hybrid DFT (HSE06) gives KRb3Ag4Se4 [I4mm] (applied [001]–[110] shear of +3.6%) a theoretical direct band gap of 1.388 eV, a strain energy of 1.245 meV atom⁻¹ and a shear stress τ of 0.392 GPa.

GW (G₀W₀@HSE06) predicts that PbCdBr2I2 [C2/m] has a theoretical direct band gap of 4.280 eV.

DFT (r2SCAN) gives Sc2CuAgSe4 [Cm] (pressure: 1.5 GPa) a theoretical direct band gap of 1.113 eV.

hybrid DFT (HSE06) gives InAlBP3 [Cm] (+2.4% uniaxial deformation along [010], cell otherwise fixed) a theoretical direct band gap of 1.478 eV.

SCAN predicts that ordered Mg0.2Zn0.8Te [I-4m2] has a theoretical direct band gap of 1.722 eV.

DFT (r2SCAN) gives InGaPAs [Pmm2] a theoretical direct band gap of 0.788 eV.

LC-ωPBE predicts that ordered SnS0.25Te0.75 [C2/m] has a theoretical direct band gap of 3.252 eV.

RS-DDH predicts that Ba2MgN6C6O6 [R-3] has a theoretical direct band gap of 6.944 eV.

In the lab, BeO (P63mc) shows a band gap of 10.5 eV. r2SCAN0 gives BeO [F-43m] a theoretical direct band gap of 10.81 eV.

DD-RSH-CAM predicts that ordered AlP0.75As0.25 [P-4m2] ((001) plane strained biaxially by +2%, remaining dimensions unchanged) has a theoretical direct band gap of 2.243 eV.

hybrid DFT (HSE06) gives CuIn2PS2 [I-4m2] a theoretical direct band gap of 0.994 eV and a hole effective mass mh* harmonically averaged over directions of 0.342 m_0.

revPBE0 gives Sn2As2Te5 [P-3m1] (-2% isotropic strain within the (0001) plane) (remark: doubtful) a theoretical direct band gap of 0.861 eV.

r2SCAN0 predicts that Na3LaO3 [Pm-3m] has a theoretical direct band gap of 3.207 eV.

hybrid DFT (HSE06) predicts that TlHCl [I4/mmm] has a theoretical direct band gap of 4.365 eV.

PBE0 gives GaB4N3P2 [Imm2] a theoretical direct band gap of 2.522 eV.

rVV10 gives AlTaO4 [C2/m] a theoretical direct band gap of 4.533 eV.

WC gives Y2O2Te [I4/mmm] (-1.6% isotropic strain within the (110) plane) a theoretical direct band gap of 2.186 eV.

AM05 gives Na3TaS2Se2 [Fmm2] a theoretical direct band gap of 1.896 eV.

MGGAC gives Cs2TiCl6 [P-3m1] a theoretical direct band gap of 2.804 eV.

DFT (PBEsol) predicts that Cd4BeTe5 [R3m] has a theoretical direct band gap of 0.881 eV.

When unstrained Li3TaO4 (alloy, Fm-3m) is measured, the smallest direct gap is 4.95 eV (diffuse reflectance). DD-PBE0 predicts that Li3TaO4 [C2/m] (-3% biaxial strain in the (001) plane, other dimensions held) has a theoretical direct band gap of 4.450 eV.

DD-r2SCANH predicts that MgZn2Te3 [Imm2] has a theoretical direct band gap of 2.892 eV.

HISS+SOC gives Na2CdSiSe2Te2 [C2] (on the lattice of Ag2CdSiSe2Te2) a theoretical direct band gap of 2.345 eV.

HISS+SOC gives Sr2AlO3H [I4mm] (-3% isotropic strain within the (110) plane) a theoretical direct band gap of 6.797 eV.